{"formula": "antifluorite sodium telluride", "experiment": "volume 32.60 Å³/atom (diffraction)", "xc": "vdW-DF2", "volume [Å³ per atom]": 33.5}
{"formula": "rock salt calcium telluride", "sg": "Fm-3m", "case": "structure from r2SCAN with the rVV10 vdW correction", "experiment": "bulk modulus 41.8 GPa (rocksalt)", "xc": "AFQMC, under hydrostatic pressure", "remark": "in a supercell of 8 atoms, carried to the infinite crystal by the RPA", "bulk modulus K [GPa]": 40}
{"formula": "Co2B", "sg": "I4/mcm", "xc": "r2SCAN", "E_form [eV atom⁻¹]": -0.18}
{"formula": "YAB (YAl3(BO3)4)", "sg": "R32", "experiment": "Debye temperature 820 K (calorimetric, approximate, from specific heat at 1.5-25 K)", "xc": "MS2", "longitudinal sound velocity [km/s]": 9.26, "shear-wave speed [km/s]": 4.88, "Debye temperature θD [K]": 771}